Calculated properties

LuCuO3 [Pnma]
functional: r2SCAN
polaronic electron mass: 1.6 m0

dicalcium stannide [Pnma], valence-band holes
functional: HSE06 + spin-orbit coupling
thermoelectric power (TEP) at room temperature with doping of 1e+21 per cubic centimetre: 8 μV/K

Na3BP2 [P21/c], B_{i}, at the defect's most favorable μ limit
functional: r2SCAN with HSE06 band edges
remark: further charges may be stable
formation energy (charge -3, Fermi level at VBM): 8.69 eV

cobalt iron selenide Co2FeSe4 [C2/m]
functional: r2SCAN + spin-orbit coupling
orbital moment μL of Co for spins parallel to [0.01 0 1]: 0.016 Bohr magnetons
orbital moment μL of Fe for spins parallel to [0.01 0 1]: 0.068 Bohr magnetons
orbital moment μL of Co for b-axis magnetisation: 0.023 Bohr magnetons
orbital moment μL of Fe for b-axis magnetisation: 0.056 Bohr magnetons

ordered In0.875Ga0.125P [F-43m], In_{i}
functional: r2SCAN+rVV10 with HSE06 band edges
remark: further charges may be stable
ZPL energy for electron capture by the +2 charge state: 0.90 eV
E_rel (e⁻ capture at q = +2): 0.14 eV
vertical emission energy for radiative electron capture by the +2 state: 0.76 eV
PL FWHM (300 K, electron capture, initial charge +2): 0.20 eV

LaCuO2 [P63/mmc], holes
functional: HSE06 + spin-orbit coupling
largest ratio of power factor to scattering time at room temperature: 30 ×10¹⁰ W/(m K² s)
largest ratio of power factor to scattering time at 600 K: 50 ×10¹⁰ W/(m K² s)
largest ratio of power factor to scattering time at 900 K: 61 ×10¹⁰ W/(m K² s)

Ag4TiSe4 [I-42m]
functional: HSE06 + spin-orbit coupling
undoped Seebeck coefficient α at 900 K (scattering rate ∝ DOS): 462 μV/K

Zr4AuInN2 [P-6m2]
functional: r2SCAN
EFG Vzz (Au): -51.4 ×10²¹ V/m²
asymmetry parameter of the electric field gradient at Au: 0.00
modulus of the gold nuclear quadrupole coupling e²Qq/h: 680 MHz
highest NQR transition frequency for Au: 340 MHz

TiCoPt2 [P4/mmm]
functional: r2SCAN + spin-orbit coupling
orbital moment of Ti for c-axis magnetisation: -0.010 Bohr magnetons
local orbital moment on Co for spin quantisation along the a axis: 0.044 Bohr magnetons

Ca3Ir2Ga3 [Pnma]
functional: r2SCAN
EFG Vzz (Ir): -13.0 ×10²¹ V/m²
asymmetry parameter of the electric field gradient at Ir: 0.55
modulus of the iridium nuclear quadrupole coupling e²Qq/h: 256 MHz
highest NQR transition frequency for Ir: 135 MHz

WMoS4 [P-3m1]
functional: r2SCAN + spin-orbit coupling
remark: The undoped crystal's own electrons and holes change the coefficient by 10 μV/K or more up to 10¹⁸ per cm³ at 900 K, and the second set's often at heavier doping and lower temperature too. Those values hang on the gap, and on giving electrons and holes the same relaxation time. r2SCAN usually makes a gap too narrow. HSE06 gives these bands a gap of 1.33 eV
intrinsic Seebeck coefficient along the c axis at 600 K: 54 μV/K
intrinsic Seebeck coefficient along the c axis at 900 K: 195 μV/K

KCu3S2 [C2/m], on the r2SCAN structure
functional: G0W0@r2SCAN, plus r2SCAN's shift by spin-orbit coupling
theoretical smallest direct band-gap energy Eg,dir: 1.61 eV
observed: band gap = 1.46 eV (powder, UV-vis absorption)